Simulation summary

We ran DFT (r2SCAN) on a neutral Ga-site vacancy in GaCuPt2 (P4/mmm, no. 123) (32-atom supercell, referenced to the pure elements) and found that its defect formation energy is 2.44 eV.
We ran hybrid DFT (HSE06) on W on the In site in CuAu-ordered copper indium sulfide (site fraction 1/8) (remark: doubtful: it includes the strain energy of another functional's geometry) and found that its substitution energy is 2.81 eV.
When the PdPtMg4Ge2 (11-20) surface (P-6m2, no. 187) (film 6.6 angstroms in thickness) is calculated with r²SCAN+SOC, the density of states within about 0.2 eV of the Fermi level is 0.423 states/eV per atom.
When the ZnPt5Ti4 (110) surface (P4/mmm, no. 123) (film 7.9 angstroms in thickness) is calculated with DFT-PBEsol, the density of states within about 0.2 eV of the Fermi level is 1.149 states/eV per atom.
When NiCo2TiSi2 (P21/m, no. 11) is calculated with MACE-MPA-0 (machine-learned potential), the shear modulus (Hill average) is 70.57 GPa, the Young's modulus (Hill average) is 188.8 GPa, the Poisson's ratio (Hill average) is 0.338, the longitudinal speed of sound in a polycrystal is 6.683 km/s, the transverse speed of sound in a polycrystal is 3.305 km/s and the elastic Debye temperature is 482.2 K.
We ran PET-OMat-S (machine-learned potential) on Se substituting for In in chalcopyrite AgInS2 (I-42d) (1 in 8) and found that its substitution energy is 3.16 eV.
When the Zn6AgPd2 (10-10) surface (P-62m, no. 189) (film 6.4 angstroms in thickness) is calculated with DFT-PBEsol, the work function is 4.64 eV.
We ran r²SCAN+D3(BJ) on As3Se2SCl3 (R3, no. 146) and found that its energy of formation is -0.43 eV/atom.
We ran rVV10 on a two-dimensional (2D) nanosheet of nickel(II) telluride (NiTe) (R3m, no. 160) (2-layer stack) and found that its density of states within about 0.2 eV of the Fermi level is 0.845 states/eV per atom.
When I on the Cl site in thorium nitride chloride (ThNCl) (P4/nmm, no. 129) (site fraction 1/16) is calculated with HISS, the computed widest gap near the Fermi level is 4.207 eV and the computed gap between filled and empty levels is 4.207 eV. Experimentally, undoped ThNCl (P4/nmm) has a band gap of 3.79 eV (UV-vis diffuse reflectance).
We ran DFT-PBEsol on the AlCr2 (10-10) surface (P-3m1, no. 164) (film 7.0 angstroms in thickness) and found that its density of states within about 0.2 eV of the Fermi level is 1.026 states/eV per atom.
When the In4S3Se3 (100) surface (C2, no. 5) (film 19.6 angstroms in thickness) is calculated with hybrid DFT (HSE06), the electron affinity is 5.32 eV.
When a neutral Ga-site vacancy (site 1 of 2) in Ga2Mg3GeO8 (Cm, no. 8) (28-atom simulation cell) is calculated with DFT-PBEsol, the net spin moment of the cell is 3 μB and the largest spin moment on one atom is 0.557 μB.
We ran r²SCAN+D3(BJ) on Al3PAs2 (C2/m, no. 12) and found that its density of states within about 0.4 eV of the Fermi level is 0.294 states/eV per atom.
We ran HSE06+D3(BJ) on Si on the Ga site (site 2 of 3) in Ga3In5Se7S (P1, no. 1) (site fraction 1/6) and found that its computed widest gap near the Fermi level is 0.875 eV and its computed gap between filled and empty levels is 0.000 eV.
When the Cu4Ca3Si2 (010) surface (C2/m, no. 12) (film 8.0 angstroms in thickness) is calculated with hybrid DFT (HSE06), the work function is 3.72 eV.
We ran hybrid DFT (HSE06) on CaZrO3 (Cmcm) and found that its volume is 12.6 Å³/atom. Experiment gives CaZrO3 (Pm-3m) a volume of 12.99 Å³/atom (diffraction).
When the titanium dioxide-II (110) surface (Pbcn, no. 60) (film 10.5 angstroms in thickness) is calculated with hybrid DFT (HSE06), the ionization energy is 8.32 eV. Experimentally, TiO2 (P42/mnm) has an ionisation energy of 8.2 eV ((110) face).
We ran r²SCAN+rVV10 on a two-dimensional (2D) nanosheet of tin disulfide (SnS2) (R-3m, no. 166) (2-layer stack) and found that its mean electron mass is 0.37 m_e.
We ran DFT (LDA) on Ni6MgAs2P2 (Amm2, no. 38) and found that its density of states within about 0.4 eV of the Fermi level is 0.555 states/eV per atom.
When the (010) surface of NbSn (Cmcm) (10.2 Å film) is calculated with MS-B86bl, the work function is 4.36 eV.
We ran OFR2 on manganese disilicide (MnSi2) (I4/mmm, no. 139) and found that its computed band gap is 0.00 eV.
When a thin film exposing the (010) face of Bi5Sb7 (t_film ≈ 13 Å, surface ∥ parent {11-20}_hex) is calculated with HISS, the computed band gap is 0.36 eV.
We ran SevenNet-0 (machine-learned potential) on the TaTi2Sb (110) surface (P4/mmm, no. 123) (film 4.9 angstroms in thickness) and found that its surface energy is 1.07 J/m2.